Computed values

compound & symmetry & system & measured & functional & remark & result \\
\hline
cabriite (Pd$_2$CuSn) & - & - & - & DFT-PBEsol & - & electronic density of states near the Fermi level (within about 0.4 eV) 0.456 states/eV per atom \\
Ti$_5$Pd & P4/mmm & uniaxially strained by +1.6% along [001] & - & DFT-PBEsol & - & electronic density of states near the Fermi level (within about 0.2 eV) 1.241 states/eV per atom; E$_{strained}$ − E$_{unstrained}$ 0.836 meV/atom; uniaxial stress (tension positive) 1.261 GPa \\
C6H16CoN10O8 & P-1 & +3.6% biaxial strain in the (001) plane & - & rVV10 & - & maximum site-projected spin moment 2.599 μB; E$_{strained}$ − E$_{unstrained}$ 2.511 meV/atom; average of the two in-plane principal stresses (tension taken as positive) 1.201 GPa \\
β-beryllium nitride & - & +3% (0001) biaxial strain & Be3N2 (Ia-3): band gap = 3.8 eV (film, ellipsometry) & DFT-r2SCAN & - & calculated E$_g$ 4.15 eV \\
Ag2MgSnS4 & I-42m & - & - & M11 & - & calculated smallest valence-to-conduction band gap at the same k-point 6.251 eV \\
CuGa$_2$S$_4$ & P$\bar{3}$m1 & lattice fixed to that of CrGa$_2$S$_4$ & - & DFT-HSE06 & - & calculated E$_g$ 0.00 eV \\
Ba$_4$Pd & Pm$\bar{3}$m & - & - & DFT (LDA) & - & calculated E$_g$ 0.00 eV \\
Hf$_3$TaMn$_4$ & P4/mmm & - & - & RPA@PBEsol & doubtful: it includes the strain energy of another functional's geometry & E$_f$ -0.14 eV atom⁻¹ \\
Ba$_2$Sr$_2$LiZn & Amm2 & lattice fixed to that of Ba$_2$Ca$_2$LiZn & - & vdW-DF2 & - & calculated E$_g$ 0.00 eV \\
Mg$_3$Zn$_3$S$_2$Se$_4$ & P3m1 & - & - & DFT-PBEsol & without LO-TO splitting & top zone-centre optical mode 380 cm-1 \\
Hf$_3$Pd$_2$Al$_3$ & P$\bar{6}$2m & - & - & TM & doubtful: it includes the strain energy of another functional's geometry & E$_f$ -0.51 eV atom⁻¹ \\
CsLiGeF6 & P312 & - & - & DFT-PBEsol & - & elastic constant C$_{33}$ 51.79 GPa; elastic constant C$_{44}$ 13.12 GPa; ν$_{VRH}$ 0.306; polycrystalline longitudinal elastic wave velocity v$_l$ 3.514 km s⁻¹; isotropic aggregate V$_S$ 1.857 km s⁻¹; Debye temperature from elastic constants 241.8 K \\